compound, space group, system, method, average volume per atom [Å3/atom], experiment
Na4TeO5, P-1, at 8 GPa, PBE, 11.5, Na4TeO5 (P-1) at ambient pressure: volume = 11.88 Å³/atom (diffraction)
HfPtS4, No. 10, -, MACE-MPA-0+D3(BJ) (machine-learned potential), 19.9, -
SrZrO3, Cmcm, -1.5% biaxial strain in the (001) plane, CHGNet 0.3.0 (machine-learned potential), 14.1, unstrained SrZrO3 (Pnma): volume = 13.79 Å³/atom (diffraction)
WN2, No. 187, -, r2SCAN, 9.5, WN2 (R-3m): volume = 13.18 Å³/atom (diffraction)